## S4 Ta1 W1 (space group P-6m2, hexagonal)
DFT-PBE results
remark: doubtful: it includes the strain energy of another functional's geometry
ΔEf: -1.0 eV atom⁻¹

## La1 Li1 Mo2 O8 (space group I-4, tetragonal)
DFT-PBE results
remark: doubtful: it includes the strain energy of another functional's geometry
ΔEf: -2.4 eV atom⁻¹

## Ba3 Mg2 Sb10 Zr3 (space group Amm2, orthorhombic)
DFT (LDA) results
remark: doubtful: it includes the strain energy of another functional's geometry
ΔEf: -0.5 eV atom⁻¹

## C3 N1 Ti4 (space group Pm-3m, cubic), keeping the Hf4C3N lattice
DFT-PBE results
bulk elastic modulus: 95 GPa

## B1 Fe3 Ga1 (space group Pm-3m, cubic), collinear AFM, moments changing sign from one (111) plane to the next
WC results
electronic density of states near the Fermi level (within about 0.4 eV): 1.044 states/eV per atom
max. atomic spin moment ms: 1.283 μB

## ordered W0.75Mo0.25S0.5Se1.5 (space group P3m1, trigonal)
PET-OMat-S+D3(BJ) (machine-learned potential) results
volume per atom: 19 A^3/atom

## ordered Hf0.5Zr0.25Ti0.25O2 (space group Cmmm, orthorhombic)
HSEsol results
calculated lowest direct band-gap energy E_dir: 4.146 eV

## Ca1 Mg1 O3 Zn1 (space group P3m1, trigonal)
DFT-PBEsol results
remark: without LO-TO splitting
highest Γ-point phonon frequency: 587 1/cm

## B2 CoFe (space group Pm-3m, cubic), under biaxial strain of -2% in the (001) plane
MACE-MPA-0 (machine-learned potential) results
strain energy: 8.503 meV per atom
average in-plane normal stress (+ tensile, − compressive): -5.637 GPa

## O4 Pb2 S2 Sn1 Zr1 (space group I4/m, tetragonal)
DFT-PBEsol results
calculated lowest direct band-gap energy E_dir: 0.991 eV

## ordered Hf0.5Zr0.5GeO4 (space group I-4m2, tetragonal), under biaxial strain of -3% in the (001) plane
SevenNet-l3i5 (machine-learned potential) results
strain energy: 24.45 meV per atom
average in-plane normal stress (+ tensile, − compressive): -11.43 GPa

## ordered Mg0.5Cd0.5Se0.25Te0.75 (space group Cm, monoclinic), -1.6% [001] uniaxial strain
DFT-r2SCAN results
maximum first-shell Se–neighbour separation r_max: 2.695 Å
mean lateral strain ε_lat: 0.529 %

## ordered Sn0.2Si0.3Ge0.5 (space group C2, monoclinic), -3% [100] uniaxial strain
PET-OMat-S (machine-learned potential) results
strain energy: 6.528 meV per atom
uniaxial tensile stress (negative in compression): -2.788 GPa

## β-PbF2
DFT-HSE06 results
calculated VBM–CBM gap: 5.6 eV
observed: band gap 5.84 eV (298 K, reflectance)

## As1 Cl1 Mn2 (space group P4mm, tetragonal), under biaxial strain of -1.2% in the (001) plane
DFT (LDA) results
remark: doubtful
electronic density of states near the Fermi level (within about 0.4 eV): 0.480 states/eV per atom

## O3 Sn2 Zn1 (space group P4/nmm, tetragonal), at p = 2 GPa
DFT (LDA) results
calculated VBM–CBM gap: 0.0 eV

## ordered ZnS0.5Se0.5 (space group P-4m2, tetragonal), under biaxial strain of -1.5% in the (100) plane
PET-MAD-S 1.6 (machine-learned potential) results
volume per atom: 21 A^3/atom

## ordered Si2Ge0.5Sn0.5C (space group Pm, monoclinic), ordered Pm structure with 71% unlike-atom pairs
DFT-PBE results
electronic density of states near the Fermi level (within about 0.4 eV): 0.164 states/eV per atom

## HgI (space group Fm-3m)
r2SCAN+D3(BJ) results
mean nearest-neighbour distance: 3.214 Å
lattice parameter a: 6.427 Å
closest interatomic contact involving mercury: 3.214 Å

## C1 Ge2 Pb1 Si2 (space group Imm2, orthorhombic)
DFT-PBE results
electronic density of states near the Fermi level (within about 0.2 eV): 0.362 states/eV per atom

## Hf1 O6 Ru1 Sr2 (space group I4/m, tetragonal)
DFT-PBEsol results
electronic density of states near the Fermi level (within about 0.2 eV): 0.278 states/eV per atom
spin polarization ratio near the Fermi energy: -96.76 %
max. atomic spin moment ms: 1.059 μB

## Au1 Cd1 Sn2 (space group P-3m1, trigonal), +3% biaxial (10-10) strain at constant perpendicular cell length
DFT-PBEsol results
calculated VBM–CBM gap: 0.0 eV

## F6 K2 Ti1 (space group P-3m1, trigonal)
DFT-PBEsol results
volume per atom: 15 A^3/atom
observed: volume 14.63 Å³/atom (diffraction)

## ordered Sn0.25Ge0.25Si0.5O2 (space group P3, trigonal), at p = 4 GPa
DFT-PBE results
remark: doubtful
directional harmonic mean hole mass ⟨1/mh*⟩⁻¹: 2.122 m0

## Cs2 I6 In1 K1 (space group Fm-3m, cubic)
DFT-r2SCAN results
volume per atom: 49 A^3/atom

## Y3TlZnP4 (space group P-43m)
DFT-PBEsol results
calculated VBM–CBM gap: 1.0 eV

## ordered Hf0.5Zr0.5N (space group P-6m2, hexagonal)
SevenNet-l3i5 (machine-learned potential) results
remark: without LO-TO splitting
highest Γ-point phonon frequency: 701 1/cm

## Cd1 Hf1 O3 (space group Pm-3m, cubic)
MS2 results
remark: doubtful
electronic density of states near the Fermi level (within about 0.2 eV): 0.044 states/eV per atom

## Al3 Ni1 W1 (space group I4mm, tetragonal), at p = 10 GPa
DFT-PBE results
electronic density of states near the Fermi level (within about 0.2 eV): 0.609 states/eV per atom

## Co7 Ir3 (space group P3m1, trigonal)
DFT-r2SCAN results
volume per atom: 12 A^3/atom

## Si8 Ti3 V1 (space group C222, orthorhombic)
DFT (LDA) results
ΔEf: -0.7 eV atom⁻¹

## Co2 Ge1 Ni1 Si1 (space group P-6m2, hexagonal)
DFT (LDA) results
electronic density of states near the Fermi level (within about 0.2 eV): 0.901 states/eV per atom